DFT results

Experimentally, bulk TiGe2 (Fddd) has a band gap of 0 eV (metallic, no gap). At the r2SCAN level, the (100) C54 TiGe$_2$ surface (Fddd) (5.0 Å thin film) shows a computed energy band gap of 0.00 eV.
According to PBE, a film with its surfaces parallel to the (100) planes of AuAl (~13 Å thick, outermost Al replaced by Pb) has a computed energy band gap of 0.00 eV.
At the HSE06@PBE level, Zn$_2$SnO$_4$ (Pbam) shows a computed energy band gap of 3.07 eV.
According to PBE, the (0001) surface of ReFe3 (P63/mmc) (6.1 Å film) (remark: doubtful) has a computed energy band gap of 0.00 eV.
At the HSE06@PBE level, the (11-20) surface of SnGeSeTe (R3m) (6.3 Å film) shows a computed energy band gap of 0.72 eV.
At the PBEsol level, a film with its surfaces parallel to the (001) planes of Ag$_2$In$_5$ (thickness ≈ 7 Å, indexed as {210} in the underlying cubic cell, Sn substituted for the outermost In) shows a computed energy band gap of 0.00 eV.
At the PBE level, Sc3InO6 (Pc) shows a computed energy band gap of 3.61 eV.
According to HSE06@PBE, a sheet of Hf2ZrS6 has a computed energy band gap of 2.12 eV.
At the LDA level, SnWO$_5$ (Pmc2$_1$) shows a computed energy band gap of 0.45 eV.
When bulk CsCdBr3 (P63/mmc) is measured, the optical gap is 4.1 eV (experimental value quoted from earlier work). According to PBE0@PBE, the (10-10) CsCdBr$_3$ surface (P6$_3$/mmc) (19.8 Å thin film) has a computed energy band gap of 4.88 eV.
At the GFN1-xTB (tight binding) level, PbGeSi10 (P1) shows a computed energy band gap of 0.00 eV.
In the lab, GaSe (R3m) shows a band gap of 2.0 eV. According to PBE+D3, γ-GaSe has a computed energy band gap of 0.95 eV.